3C-SiC (F-43m) was studied in HSE06@PBE, where its calculated smallest valence-to-conduction band gap at the same k-point equals 5.771 eV. As measured, it has a smallest direct gap of 6.0 eV (3C, 298 K).
Within PET-OMat-S (machine-learned potential), Ga5AlN6 (R3) (-0.8% (0001) biaxial strain) is found to have a volume per atom of 11.4 A^3/atom.
Cd3In (Pm-3m) was studied in DFT (LDA), where its volume per atom equals 20.9 A^3/atom.
Na3Cr6O13 (C2/m) was studied in PBE+U, where its formation energy from the elements equals -2.00 eV/atom.
Within DFT-PBE, A15 V3Ga (Pm-3n) is found to have an average DOS within approximately ±0.2 eV of the Fermi level of 1.803 states/eV per atom.
Within DFT-PBEsol, Zr4C3N (Pm-3m) (at the lattice parameters of Ti4C3N) is found to have a mean nearest-neighbor separation of 2.134 Å and an average Zr-site bond length (6 nearest neighbors) of 2.134 Å.
Within DFT-PBE, CdInS2Br (C2/m) is found to have a lowest ω_opt(Γ) (< 0 if imaginary) of 36.47 cm^-1.
AlB2-type ScB2 (P6/mmm) (+2% uniaxial strain along [11-20]) was studied in RPBE, where its lowest ω_opt(Γ) (< 0 if imaginary) equals 390.6 cm^-1.
Within GW (G₀W₀@PBE), Al4P2AsSb (Pmm2) (remark: doubtful: the step to a band edge, which was taken from another method's bands, may not hold here) is found to have a calculated band-gap energy of 1.63 eV.
Within DFT (LDA), PbSn4S5 (I4/mmm) (-1% uniaxial strain parallel to [110]) is found to have a volume per atom of 23.6 A^3/atom.
Cu2PdSn (Fm-3m) was studied in WC, where its volume per atom equals 14.6 A^3/atom.
Within PBE0@PBE, ferroelectric LiTaO3 (R3c) (-1% biaxial strain in the (0001) plane) is found to have a calculated band-gap energy of 6.30 eV. In experiments on unstrained LiTaO3 (R3c), the band gap is 4.6 eV.
SnSi3 (P3m1) was studied in DFT (LDA), where its volumetric mass density equals 3.699 g/cm3, its mean nearest-neighbor separation equals 2.402 Å, its lattice constant a equals 3.986 Å, its cell length c equals 6.621 Å and its average Sn-site bond length (4 nearest neighbors) equals 2.522 Å.
Within DFT-PBE, TiTaSiGe (Pmmm) (+1% (001) biaxial strain) is found to have a volume per atom of 16.1 A^3/atom.
Within PET-OMat-S (machine-learned potential), Sm2CuS4 (I4/mmm) is found to have a formation energy from the elements of -1.37 eV/atom.
Within PBE+D3(BJ), InGaSe2 (P-3m1) (+1.2% (0001) biaxial strain) is found to have a volume per atom of 27.4 A^3/atom.
Within PW91, CuAu-ordered InGaP2 (P-4m2) is found to have a volume per atom of 23.6 A^3/atom.
Er (Fm-3m) (+1.6% uniaxial strain along [001]) was studied in MACE-MPA-0 (machine-learned potential), where its volume per atom equals 30.8 A^3/atom. In the lab, unstrained Er (P63/mmc) shows a volume of 30.50 Å³/atom (43 K, diffraction).
Within DFT-r2SCAN, D019 Ti3In (P6_3/mmc) is found to have a volumetric mass density of 5.959 g/cm3, a mean nearest-neighbor separation of 2.929 Å, a lattice constant a of 5.903 Å, a cell length c of 4.773 Å and an average In-site bond length (12 nearest neighbors) of 2.945 Å. As measured, it has a = 5.89 Å (D0_19 (Ni3Sn type), 298 K, X-ray diffraction).
Mn2CoO3 (Immm) (-1.6% biaxial strain in the (001) plane) was studied in rigid-ion Morse (force field), where its volume per atom equals 10.3 A^3/atom.
Al3AsSb2 (P-4m2) (+0.75% uniaxial strain along [001]) was studied in DFT-PBE, where its directionally averaged hole effective mass (harmonic mean) equals 0.167 m_e, its total energy per atom referenced to zero strain equals 0.278 meV atom⁻¹ and its uniaxial normal stress (compression negative) equals 0.440 GPa.
Ag3CuSn2 (Immm) was studied in PET-OMAD-S (machine-learned potential), where its formation energy from the elements equals 0.03 eV/atom.
Within r2SCANh+D4, A-type La2O3 (+3% (0001) biaxial strain, out-of-plane dimension fixed) is found to have a calculated band-gap energy of 4.82 eV. As measured, unstrained La2O3 (P-3m1) has a band gap of 5.5 eV (optical edge).
VSiC2 (P6_3mc) was studied in PET-OMat-S (machine-learned potential), where its incompressibility equals 194 GPa.